DFT results

DFT-r2SCAN run on Zr3Ti4As4 (space group Immm, orthorhombic), As-site Ge (GeAs) (8-fold site), 12.5% Ge finished: length of lattice vector a = 3.612 Å, unit-cell edge length b = 7.711 Å, lattice parameter c = 14.12 Å, ⟨d⟩ from the doped site to its 8 NNs = 2.641 Å, volume change per atom = 0.382 %
DFT-HSE06 run on CdHgSiSe4 (space group I-4) finished: length of lattice vector a = 8.069 Å, unit-cell edge length b = 11.48 Å, lattice parameter c = 5.705 Å, ρ = 5.839 g cm⁻³, mean nearest-neighbor separation = 2.401 Å, mean bond length at the Si site for 4-fold coordination = 2.289 Å
DFT-r2SCAN run on Mg3RhAg2 (space group P4/mmm, tetragonal), Mg-site Mn (MnMg) (13-fold site), 1 in 12 finished: length of lattice vector a = 3.157 Å, lattice parameter c = 10.12 Å, ⟨d⟩ from the doped site to its 13 NNs = 2.876 Å, volume change per atom = -0.410 %
DFT-PBEsol run on Cr2Ir2C (space group C2/m, monoclinic) finished: length of lattice vector a = 4.704 Å, unit-cell edge length b = 2.715 Å, lattice parameter c = 8.875 Å, ρ = 14.90 g cm⁻³, mean nearest-neighbor separation = 2.197 Å, mean bond length at the Ir site for 12-fold coordination = 2.708 Å
DFT-r2SCAN run on Na2Li2SrP2 (space group R-3m, rhombohedral), Li-site Pb (PbLi), 1 in 14 finished: length of lattice vector a = 4.478 Å, lattice parameter c = 25.62 Å, ⟨d⟩ from the doped site to its 3 NNs = 2.843 Å, volume change per atom = 1.569 %
DFT-r2SCAN run on Cu2GaAlS4 (space group I-42m, tetragonal), Cu-site Zn (ZnCu), 10% Zn finished: length of lattice vector a = 5.306 Å, lattice parameter c = 10.64 Å, ⟨d⟩ from the doped site to its 4 NNs = 2.330 Å, volume change per atom = 1.611 %
DFT-r2SCAN run on CuGeP2 (space group I-42d, tetragonal) finished: length of lattice vector a = 5.321 Å, lattice parameter c = 10.50 Å, ρ = 4.427 g cm⁻³, mean nearest-neighbor separation = 2.272 Å, shortest nearest-neighbor distance = 2.248 Å
DFT-r2SCAN run on BaTiP2S8 (space group P-3, trigonal) finished: length of lattice vector a = 5.965 Å, lattice parameter c = 8.645 Å
DFT-r2SCAN run on CuTi2Te4 (space group I41/amd) finished: length of lattice vector a = 8.036 Å, lattice parameter c = 11.36 Å
DFT-r2SCAN run on Hg3ZrSe2Br6 (space group P2_1/c, monoclinic) finished: length of lattice vector a = 7.087 Å, unit-cell edge length b = 7.717 Å, lattice parameter c = 13.67 Å, angle β between the conventional lattice vectors a and c = 91.44 degrees; vs expt.: a = 7.02, c = 13.51 Å (diffraction, on the paper's own axes)
DFT-r2SCAN run on CdZnSn2As4 (space group I-4, tetragonal) finished: length of lattice vector a = 5.993 Å, lattice parameter c = 11.94 Å
DFT-r2SCAN run on Hf4FeP (space group P4/mcc, tetragonal) finished: length of lattice vector a = 6.240 Å, lattice parameter c = 5.549 Å
DFT-r2SCAN run on Pd7GaAs2Te2 (space group I4/mmm, tetragonal), Te-site Se (SeTe), 1 in 4 finished: length of lattice vector a = 3.905 Å, lattice parameter c = 29.18 Å, ⟨d⟩ from the doped site to its 5 NNs = 2.734 Å, volume change per atom = -1.281 %
DFT-PBEsol run on IrRu8 (space group I4/mmm, tetragonal) finished: length of lattice vector a = 8.009 Å, lattice parameter c = 3.773 Å, ρ = 13.73 g cm⁻³, mean nearest-neighbor separation = 2.657 Å, mean bond length at the Ru site for 12-fold coordination = 2.668 Å
DFT-r2SCAN run on KVCl6 (space group F-43m, cubic), vanadium-site W (W_V), 1 in 4 finished: length of lattice vector a = 9.734 Å, ⟨d⟩ from the doped site to its 6 NNs = 2.301 Å, volume change per atom = 1.197 %
DFT-r2SCAN run on PtBiS (space group P2_13, cubic) finished: length of lattice vector a = 6.354 Å, ρ = 11.29 g cm⁻³, mean nearest-neighbor separation = 2.592 Å, shortest nearest-neighbor distance = 2.554 Å
DFT-r2SCAN run on Mg4Sc3Ag (space group P4/mmm, tetragonal) finished: length of lattice vector a = 3.496 Å, lattice parameter c = 14.35 Å, ρ = 3.218 g cm⁻³, mean nearest-neighbor separation = 3.013 Å, shortest nearest-neighbor distance = 2.905 Å
DFT-PBEsol run on Hf6Fe5Rh (space group C2/m, monoclinic) finished: length of lattice vector a = 7.661 Å, unit-cell edge length b = 13.23 Å, lattice parameter c = 4.415 Å
DFT-r2SCAN run on Cd3Zn5S5Se3 (space group Pm), P substituting for Se (next to 3 Cd and 1 Zn), 1 in 6 finished: length of lattice vector a = 6.896 Å, unit-cell edge length b = 3.963 Å, lattice parameter c = 13.44 Å, ⟨d⟩ from the doped site to its 4 NNs = 2.450 Å, volume change per atom = -0.956 %
DFT-r2SCAN run on HfAu5Zn4 (space group P4/mmm, tetragonal) (remark: doubtful: the k-mesh, or the interpolation on it, may be too coarse) finished: length of lattice vector a = 3.155 Å, lattice parameter c = 16.40 Å
r2SCAN+D3(BJ) run on PtSSe (space group P-3m1, trigonal) finished: length of lattice vector a = 3.635 Å, lattice parameter c = 10.41 Å
DFT-r2SCAN run on SrTa4O11 (space group P6322), Sc substituting for Ta (site 1 of 2), 1 in 8 finished: length of lattice vector a = 6.306 Å, lattice parameter c = 12.46 Å, ⟨d⟩ from the doped site to its 6 NNs = 2.103 Å, volume change per atom = 2.226 %
DFT-r2SCAN run on CaCuPtGe2 (space group I-4m2) finished: length of lattice vector a = 4.211 Å, lattice parameter c = 10.22 Å, ρ = 8.139 g cm⁻³, mean nearest-neighbor separation = 2.626 Å, shortest nearest-neighbor distance = 2.475 Å
DFT-r2SCAN run on LaAlO3 (space group Imma), Ge substituting for Al, 25% Ge finished: length of lattice vector a = 5.378 Å, unit-cell edge length b = 7.622 Å, lattice parameter c = 5.378 Å, ⟨d⟩ from the doped site to its 6 NNs = 1.887 Å, volume change per atom = 1.073 %
DFT-r2SCAN run on BaPt4Si4 (space group I4/m, tetragonal), Ba-site Sr (SrBa), 1 in 4 finished: length of lattice vector a = 8.472 Å, lattice parameter c = 4.611 Å, ⟨d⟩ from the doped site to its 24 NNs = 3.724 Å, volume change per atom = -0.640 %
DFT-PBEsol run on NdRh2B2C (space group I4/mmm, tetragonal) finished: length of lattice vector a = 3.793 Å, lattice parameter c = 10.24 Å, ρ = 8.647 g cm⁻³, mean nearest-neighbor separation = 1.921 Å, shortest nearest-neighbor distance = 1.498 Å
DFT-r2SCAN run on InGaAl4As6 (space group P3m1, trigonal), As-site Se (SeAs) (site 1 of 6), 1 in 24 finished: length of lattice vector a = 4.062 Å, lattice parameter c = 20.04 Å, ⟨d⟩ from the doped site to its 4 NNs = 2.585 Å, volume change per atom = 0.510 %
DFT-r2SCAN run on Mg2CdZnS4 (space group P3m1, trigonal), Cd-site Al (AlCd) (site 2 of 2), 1 in 6 finished: length of lattice vector a = 3.990 Å, lattice parameter c = 26.09 Å, ⟨d⟩ from the doped site to its 4 NNs = 2.287 Å, volume change per atom = -0.201 %
DFT-PBEsol run on ZrNiCuAl (space group F-43m, cubic), Cu-site Fe (FeCu), 1 in 8 finished: length of lattice vector a = 6.102 Å, ⟨d⟩ from the doped site to its 8 NNs = 2.616 Å, volume change per atom = -0.380 %
DFT-r2SCAN run on cinnabar-type CdTe (space group P3_121, trigonal), Cd-site Al (AlCd), 1 in 12 finished: length of lattice vector a = 4.548 Å, lattice parameter c = 10.55 Å, ⟨d⟩ from the doped site to its 4 NNs = 2.721 Å, volume change per atom = -0.360 %
DFT-r2SCAN run on Ca5Ag2Al (space group Fmmm, orthorhombic), Al-site Sn (SnAl), 1 in 4 finished: length of lattice vector a = 11.35 Å, unit-cell edge length b = 11.37 Å, lattice parameter c = 14.83 Å, ⟨d⟩ from the doped site to its 10 NNs = 3.437 Å, volume change per atom = 0.179 %
DFT-r2SCAN run on LiCu3TiTe4 (space group P-43m, cubic), Te-site S (STe), 1 in 16 finished: length of lattice vector a = 6.047 Å, ⟨d⟩ from the doped site to its 5 NNs = 2.360 Å, volume change per atom = -1.939 %